DFT results

Crystal, Symmetry, Case, Method, Remark, Result, measured
rutile stannic oxide, "P4₂/mnm, No. 136", (100) in-plane biaxial strain of -1.5%, GLLB-SC, -, direction-averaged hole mass m_h (harmonic mean) 1.614 m_0, -
C7H8Te, P21, -, rVV10, -, direction-averaged hole mass m_h (harmonic mean) 2.179 m_0, -
CS14, R-3m, at 3 GPa, rVV10, -, direction-averaged hole mass m_h (harmonic mean) 2.172 m_0, -
tetragonal perovskite strontium stannate, -, "-3.6% [110] uniaxial strain, lateral dimensions fixed", r²SCAN, doubtful, direction-averaged hole mass m_h (harmonic mean) 1.482 m_0, -
CaMgPH, "R3̄m, No. 166", "+2% (0001) biaxial strain, out-of-plane dimension fixed", HLE17, -, direction-averaged hole mass m_h (harmonic mean) 0.676 m_0, -
Ba₂TlNbO₆, "R3̄, No. 148", -, DFT-LDA, doubtful, direction-averaged hole mass m_h (harmonic mean) 0.698 m_0, -
AuTaBr₆, "R3̄, No. 148", 2 GPa, mTASK, doubtful, direction-averaged hole mass m_h (harmonic mean) 0.685 m_0, -
Li₂CdSi, "F4̄3m, No. 216", -, r²SCAN, -, direction-averaged hole mass m_h (harmonic mean) 0.118 m_0, -
C₁₀H₉N₃, "P1̄, No. 2", 1.5 GPa, optB88-vdW, -, direction-averaged hole mass m_h (harmonic mean) 2.671 m_0, -
CsNa₂PO₄, "I4̄2m, No. 121", cell parameters taken from CsNa₂VO₄, r²SCAN, doubtful, direction-averaged hole mass m_h (harmonic mean) 2.604 m_0, -
Gd2S3-type yttria, "Pnma, No. 62", (001) in-plane biaxial strain of +0.8%, GGA-PBEsol, doubtful, direction-averaged hole mass m_h (harmonic mean) 1.244 m_0, -
BaSrScNbO₆, "R3, No. 146", -, revTPSS, doubtful, direction-averaged hole mass m_h (harmonic mean) 2.498 m_0, -
SrIn2CdCl6, R3, -, r²SCAN, -, direction-averaged hole mass m_h (harmonic mean) 3.565 m_0; arithmetic mean of the Voigt and Reuss shear moduli 4.35 GPa; E_Hill 12.25 GPa; stiffness matrix element C11 36.21 GPa; stiffness matrix element C12 30.01 GPa, -
Zn₂SSe, "Cm, No. 8", -, MS2, -, direction-averaged hole mass m_h (harmonic mean) 0.445 m_0, -
Sr2AlNbO6, Fm-3m, +0.75% biaxial strain in the (111) plane, r2SCAN+rVV10, doubtful, direction-averaged hole mass m_h (harmonic mean) 1.163 m_0, -
Ge₃AsO₄F₃, "R3, No. 146", 8 GPa, GGA-PBEsol, -, direction-averaged hole mass m_h (harmonic mean) 1.997 m_0, -
zincblende beryllium telluride, -, (111) in-plane biaxial strain of +0.8%, GGA-PBEsol, -, direction-averaged hole mass m_h (harmonic mean) 0.287 m_0; energy relative to the unstrained structure 1.237 meV per atom; ⟨σ_∥⟩ (tension positive) 1.110 GPa, -
antimony pentachloride (SbCl₅), "P2₁/c, No. 14", 4 GPa, vdW-DF3-opt2, -, direction-averaged hole mass m_h (harmonic mean) 2.083 m_0, -
GeH₃BCl₅AsSi, "P2₁/m, No. 11", 1 GPa, HSE06+D3(BJ), doubtful, direction-averaged hole mass m_h (harmonic mean) 1.599 m_0, -
chalcopyrite zinc silicon arsenide, "I4̄2d, No. 122", under uniaxial strain of +3.6% in the [001] direction, N12, -, direction-averaged hole mass m_h (harmonic mean) 0.155 m_0, -
tetrafluorosilane (SiF₄), "C2/c, No. 15", -, rVV10, doubtful, direction-averaged hole mass m_h (harmonic mean) 7.030 m_0, -
Mg₂AuInS₄, "I4̄2m, No. 121", -, DFT-LDA, doubtful, direction-averaged hole mass m_h (harmonic mean) 0.434 m_0, -
B-vanadium(V) oxide, "C2/c, No. 15", -, GGA-PBEsol, -, direction-averaged hole mass m_h (harmonic mean) 1.782 m_0, -
Pb₃P₂Se₆, "P3̄, No. 147", under uniaxial strain of -1% in the [11̄00] direction, r²SCAN, -, direction-averaged hole mass m_h (harmonic mean) 0.325 m_0; energy relative to the unstrained structure 0.225 meV per atom; uniaxial stress (tension positive) -0.239 GPa, -
Al3GaN3P, Cm, -, GGA-PBEsol, doubtful: the gap is so narrow that the bands may be inverted, direction-averaged hole mass m_h (harmonic mean) 0.357 m_0, -
ScAl₄N₅, "Immm, No. 71", (001) in-plane biaxial strain of -1.2%, LAK, -, direction-averaged hole mass m_h (harmonic mean) 0.516 m_0; energy relative to the unstrained structure 5.180 meV per atom; ⟨σ_∥⟩ (tension positive) -8.012 GPa, -
MgHF, Pmn21, -, LAK, -, direction-averaged hole mass m_h (harmonic mean) 1.389 m_0; median optical transition energy 9.966 eV, -
SrTaNO₂, "Pmc2₁, No. 26", under uniaxial strain of +2% in the [010] direction, TPSS, -, direction-averaged hole mass m_h (harmonic mean) 0.670 m_0; median optical transition energy 5.682 eV; energy relative to the unstrained structure 3.668 meV per atom; uniaxial stress (tension positive) 4.483 GPa, -
GeSiO₄, "Fdd2, No. 43", under uniaxial strain of -1.5% in the [001] direction, MS0, -, direction-averaged hole mass m_h (harmonic mean) 2.950 m_0, -
BiInF₆, "R3̄, No. 148", -, GAM, doubtful: it relaxed to a cell whose proportions differ from the given one's by over 8%, direction-averaged hole mass m_h (harmonic mean) 1.596 m_0; arithmetic mean of the Voigt and Reuss shear moduli 13.90 GPa; E_Hill 28.65 GPa; stiffness matrix element C11 25.83 GPa; stiffness matrix element C12 -9.93 GPa, -
Pb₃CdTe₄, "R3̄m, No. 166", (0001) in-plane biaxial strain of +2.4%, r²SCAN, -, direction-averaged hole mass m_h (harmonic mean) 0.267 m_0; energy relative to the unstrained structure 7.284 meV per atom; ⟨σ_∥⟩ (tension positive) 1.445 GPa, -
zirconium trisulfide (ZrS₃), "P2₁/m, No. 11", under +6.75% shear between [001] and [010], GFN1-xTB (tight binding), doubtful: it relaxed to a cell whose proportions differ from the given one's by over 8%, direction-averaged hole mass m_h (harmonic mean) 1.388 m_0; energy relative to the unstrained structure 9.242 meV per atom; τ 2.215 GPa, "unstrained ZrS3 (P21/m): hole mass 0.49 m_e (along a, nano-ARPES)"